DFT results

GdAsO₃ in P6₃/mmc
functional: r2SCAN meta-GGA
density ρ: 6.56 g/cm³
signed distance to the hull of all other phases (positive above): 378 meV per atom
crystal binding energy relative to isolated atoms: 5.30 eV/atom

NiFe2V4B7N7Br6Cl8 in P1
functional: r2SCAN+rVV10
remark: the magnetic order is undecided
max. atomic moment: 3.56 Bohr magnetons
saturation magnetisation μ_0M_s: 0.00 T

CaYH₄ in P4/mmm
functional: r2SCAN meta-GGA
remark: the crystal is unstable
reaction energy for H₂ evolution: 1.82 eV per molecule

Ba₂NiSeO₆ in R3̄m
functional: r2SCAN+U
max. atomic moment: 1.66 Bohr magnetons
saturation magnetisation μ_0M_s: 0.00 T
energy of the lowest non-ferromagnetic order relative to the ferromagnetic state: -20 meV per magnetic atom

MgCO₃·5H₂O in P1̄
functional: r2SCAN+rVV10
B0: 44 GPa

NaCo₂Se₂ in I4/mmm
functional: GGA-PBEsol
B0: 53 GPa

NbP₂Se₇ in R3̄c
functional: r2SCAN+rVV10
net magnetization: 0.00 μ_B/atom

Co2O3 in Pbcn
functional: HSE06 hybrid DFT
calculated minimum direct band gap: 3.58 eV

Ag₂SiO₃(O₂) in C2/m
functional: r2SCAN meta-GGA
formation enthalpy: -1.13 eV/atom

NiCl2 in Pbcn
functional: r2SCAN+U
calculated bandgap energy: 2.92 eV
measured: NiCl2 (R-3m): band gap = 4.7 eV

AgGaSn₇ in P4̄3m
functional: r2SCAN+rVV10
atomic volume: 30.5 Å^3/atom

CaCO₃ in P1̄
functional: the RPA on two polymorphs
RPA correction to the energy relative to the starting structure: 0.0 meV per atom
RPA energy relative to the starting structure: 0.0 meV per atom
RPA lowering of the energy relative to the starting structure: 0.0 meV per atom

PBrCl4 in P4/nmm
functional: derived from diffusion Monte Carlo on cohesion (with LDA's fixed nodes) and from the RPA on formation and cohesion (on r2SCAN's orbitals)
RPA underbinding in the cohesive energy: 0.23 eV/atom

CuAl2-type FeGe₂, u: 5.9, double counting: fixed, bands: pbesol, kelvin: 600
functional: PBEsol+DMFT at 600 K with U = 5.9 eV and a fixed double counting, paramagnetic
band gap of the paramagnetic state from DMFT: 0.0 eV
ratio of the DMFT effective mass to the band mass: 2.47
linear specific-heat coefficient γ (DMFT, per f.u.): 30.8 mJ/(mol K²)
largest long-lived local moment of the paramagnet along a single axis from dynamical mean-field theory: 0.90 Bohr magnetons
largest unscreened (instantaneous) local moment along one axis within DMFT: 1.88 Bohr magnetons
measured: FeGe2 (I4/mcm): band gap = 0 eV (metallic, no gap)

L10 TaIr
functional: r2SCAN meta-GGA
formation enthalpy: -0.65 eV/atom

CaRuInGe₂ in Pnma
functional: r2SCAN meta-GGA
formation enthalpy: -0.42 eV/atom

InGa₂Ge₃ in P3̄m1
functional: r2SCAN meta-GGA
net magnetization: 0.00 μ_B/atom

ZnScInSe₄ in P2₁/c
functional: r2SCAN+rVV10
atomic volume: 25.8 Å^3/atom

CuScO₃ in R3c
functional: r2SCAN meta-GGA
max. atomic moment: 0.85 Bohr magnetons
saturation magnetisation μ_0M_s: 0.00 T
energy of the lowest non-ferromagnetic order relative to the ferromagnetic state: -187 meV per magnetic atom

Ni₂InSb₃ in P2
functional: r2SCAN+rVV10
atomic volume: 22.7 Å^3/atom

Mg2FeRuO6 in R3
functional: r2SCAN+U
B0: 181 GPa

SnOS in P1̄
functional: r2SCAN+rVV10
density ρ: 5.17 g/cm³
signed distance to the hull of all other phases (positive above): 155 meV per atom
crystal binding energy relative to isolated atoms: 4.21 eV/atom
measured: SnOS (phase not stated): density = 5.31 g/cm³ (experimental, not X-ray)

ordered ZnSn₀.₅Si₀.₅N₂ in Pmn2₁
functional: r2SCAN+rVV10
calculated minimum direct band gap: 1.60 eV

Ni₂InBi₃ in Cmcm
functional: r2SCAN+rVV10
atomic volume: 22.9 Å^3/atom